First-principles data

Within r2SCAN, B2 CoFe is found to have an average volume per atom of 11.4 Å³/atom. Measurements on it find a volume of 11.66 Å³/atom (diffraction). Within r2SCAN+D3(BJ), monoclinic C8H18N2O4 (C2/m) (remark: doubtful) is found to have a hole effective mass (harmonic mean over directions) of 3.757 m0. trigonal SrFeCr2O8 (P-3m1) was studied in r2SCAN, where its unit-cell edge length a equals 5.405 Å, its c lattice constant equals 6.754 Å, its density equals 3.648 g/cm^3, its mean nearest-neighbour (NN) spacing equals 1.757 Å, its shortest O–neighbor distance in the first coordination shell equals 1.622 Å and its longest O bond length in the first coordination shell equals 1.663 Å. L12 Fe3Pt (Pm-3m) (↑↑↓ spin order) was studied in PBEsol, where its mean nearest-neighbour (NN) spacing equals 2.597 Å. Within WC, cubic CaF2 (uniaxial strain ε = -1% along [111]) is found to have a hole effective mass (harmonic mean over directions) of 1.977 m0. Within r2SCAN+SOC, orthorhombic VPdPt (Fddd) is found to have a calculated energy gap of 0.00 eV. alpha-BaCu2Se2 (+2.4% (001) biaxial strain) was studied in HSE06, where its calculated minimum direct band gap equals 1.706 eV. When unstrained BaCu2Se2 (Pnma) is measured, the band gap is 1.63 eV (diffuse reflectance). monoclinic Cu2CdSnSeTe3 (Cm) was studied in LDA, where its electronic density of states near the Fermi level (within about 0.2 eV) equals 0.078 states/eV per atom. Zr3O (R-3c) (+0.75% uniaxial strain along [11-20]) was studied in r2SCAN, where its average volume per atom equals 18.0 Å³/atom. As measured, unstrained Zr3O (R-3c) has a volume of 17.83 Å³/atom (diffraction). Within PBEsol, orthorhombic WPt5Pd2 (Fmmm) is found to have a formation energy from the elements of -0.20 eV/atom. Within HSE06, rhombohedral LaScO3 (R-3c) is found to have a calculated energy gap of 5.84 eV. When LaScO3 (Pnma) is measured, the band gap is 6.0 eV (onset of optical conductivity). triclinic In5As2P2Sb (P1) (P1 configuration, 44% heteroatomic pairs) was studied in MACE-MPA-0 (machine-learned potential), where its configurational energy relative to the ordered P1 structure containing 67% unlike pairs equals 2.988 meV atom⁻¹. trigonal TiMo3Se7Te (P3m1) was studied in HSE06+D3(BJ), where its calculated energy gap equals 0.00 eV. Within HSE06, tetragonal Y2Ni4AlSi3 (P-4m2) is found to have a calculated energy gap of 0.00 eV. Within r2SCAN+D3(BJ)+SOC, tetragonal Au5Zn3 (P4/mmm) (at a pressure of 20 GPa) is found to have an electronic density of states near the Fermi level (within about 0.2 eV) of 0.212 states/eV per atom. Within MN12-L, tetragonal SrTa2O6 (P4/mmm) (remark: doubtful) is found to have a hole effective mass (harmonic mean over directions) of 1.445 m0.